Computed values

r2SCAN run on Li2MnAgP2 (P4/nmm) finished: average volume per atom = 17 Å3/atom
r²SCAN+U+rVV10 run on CuVBr4 (Cmcm) finished: average volume per atom = 24 Å3/atom
r²SCAN+rVV10 run on SrCaI3 (Cmc21) finished: average volume per atom = 37 Å3/atom
r2SCAN run on Rb2CuPdCl5 (P4/mmm) finished: average volume per atom = 26 Å3/atom
r2SCAN run on KTe (P63/mmc) finished: average volume per atom = 42 Å3/atom [observed: volume 42.70 Å³/atom (diffraction)]
PBE run on NaInS2 (Fd-3m) finished: average volume per atom = 21 Å3/atom [observed: NaInS2 (R-3m): volume 20.76 Å³/atom (diffraction)]
r²SCAN+D4 run on Zr2Te3I4 (Cm) finished: average volume per atom = 38 Å3/atom
PBE run on Fe2CoPd (Fm-3m) finished: average volume per atom = 13 Å3/atom
r2SCAN run on Sc2MgC (P-3m1) finished: average volume per atom = 19 Å3/atom
r2SCAN run on CIPS (CuInP2S6) (Cc) finished: average volume per atom = 22 Å3/atom
PBEsol run on Rb2NaInH6 (Fm-3m) finished: average volume per atom = 15 Å3/atom
r2SCAN run on NaSbO3 (Fddd) finished: average volume per atom = 13 Å3/atom [observed: NaSbO3 (R-3): volume 12.92 Å³/atom (diffraction)]